Computed values

KClO₃ (space group R3m); DFT (PBE); calculated band gap: 5.2 eV [lab value: KClO3 (P21/m): band gap 8.0 eV (reflection and photoemission yield spectra)]
Li₂SiS₃ (space group Cc); DFT (PBEsol); heat of formation: -1.1 eV atom⁻¹
Fe₂Cs₄O₅ (space group C2); r²SCAN+rVV10; magnetic moment per atom: 0.0 μB/atom
InPdEr (space group P-62m); DFT (PBE); V/N: 22 Å³/atom